DFT results

CsKPdH4 (I-4m2), (100) surface, 12.1 Å thick | hybrid DFT (HSE06) | theoretical band gap 3.76 eV
VCrFe2 (F-43m), (110) surface, 6.0 Å thick | PBEsol+DMFT | theoretical band gap 0.00 eV
PdPt5Cu4 (P2/m) | MS1 | theoretical band gap 0.00 eV
SrPd2P4 (I4/mmm) | DFT (LDA) | theoretical band gap 0.00 eV
Fe3Si4 (C2/m), (010) surface, 5.4 Å thick | MS1 (remark: doubtful) | theoretical band gap 0.00 eV
Sc2RuIn (P4/mmm), (110) surface, 4.6 Å thick | DFT-PBEsol | theoretical band gap 0.00 eV
ScAu2Al (Fm-3m) | rev-vdW-DF2 | theoretical band gap 0.00 eV [measured: band gap 0 eV (a metal, no gap)]
Rb2HOCl (P21/m), (010) surface, 8.8 Å film | DFT-PBEsol | theoretical band gap 3.35 eV
YInGaN3 (P2_1) | r2SCAN+SOC | theoretical band gap 2.11 eV
Au8Ge (I4/mmm), (110) surface, 18.5 Å thick | hybrid DFT (HSE06) | theoretical band gap 0.00 eV
Rb2GeClI3 (Immm) | rSCAN | theoretical band gap 1.12 eV
TaSn3S4Se4 (Pm), 2D sheet, 1-layer-thick film | HSE06+D3(BJ) | theoretical band gap 0.00 eV
CdHg2S3 (Imm2), (100) surface, 4.1 Å thick | hybrid DFT (HSE06) | theoretical band gap 2.33 eV
InGa4NAs4 (Cm), (010) surface, 7.8 Å thick | optB88-vdW | theoretical band gap 1.01 eV
VIr3In2 (P4/mmm), (101) surface, 11.2 Å thick | vdW-DF-cx | theoretical band gap 0.00 eV
HfP2O6ClF (P3m1) | HSE06+D3 | theoretical band gap 6.77 eV
MgPdF4, slab cut parallel to the (010) plane, approximately 13 Å in thickness, {110}-oriented in the parent tetragonal frame, hydrogen in place of the outermost fluorine | hybrid DFT (HSE06) | theoretical band gap 0.00 eV
SrCaAuZn3 (Cm) | DFT-PBEsol | theoretical band gap 0.00 eV
Y8RuCu2 (C2/m) | HISS | theoretical band gap 0.00 eV
Mg3RhCu2In3 (P-62m) | HISS | theoretical band gap 0.00 eV
CaPb2Te3 (Immm), (010) surface, 9.6 Å thick | HSE12 | theoretical band gap 1.77 eV
CePd2In8 (C2/m) | hybrid DFT (HSE06) | theoretical band gap 0.00 eV
In2SbTe (P4/mmm) | hybrid DFT (HSE06) | theoretical band gap 0.00 eV
LiAgLu2Te4 (P2/m) | hybrid DFT (HSE06) | theoretical band gap 1.41 eV
Ta2TiMo5 (Fmmm) | DFT-PBEsol | theoretical band gap 0.00 eV
tetragonal YC2 (I4/mmm), (001) surface, 6.1 Å film | MS0 | theoretical band gap 0.00 eV [measured: bulk YC2 (CaC2 type (C11a), body-centred tetragonal, I4/mmm): band gap 0 eV (a metal, no gap)]
Zr4AsN2S (P-6m2), (11-20) surface, 6.8 Å film | vdW-DF2 | theoretical band gap 0.00 eV
KCuSe (P6_3/mmc), (11-20) surface, 4.1 Å thick | hybrid DFT (HSE06) | theoretical band gap 2.68 eV
Ba3O2 (I4_1md), (110) surface, 8.2 Å thick | hybrid DFT (HSE06) | theoretical band gap 0.00 eV
Ta6WMo (I4/mmm), (100) surface, 9.1 Å film | hybrid DFT (HSE06) | theoretical band gap 0.00 eV
La2Hf2O5Se2 (I4/mmm), (101) surface, 12.0 Å thick | HISS+SOC | theoretical band gap 2.94 eV
Pd3InSn (C2/m), (100) surface, 19.4 Å thick | hybrid DFT (HSE06) | theoretical band gap 0.00 eV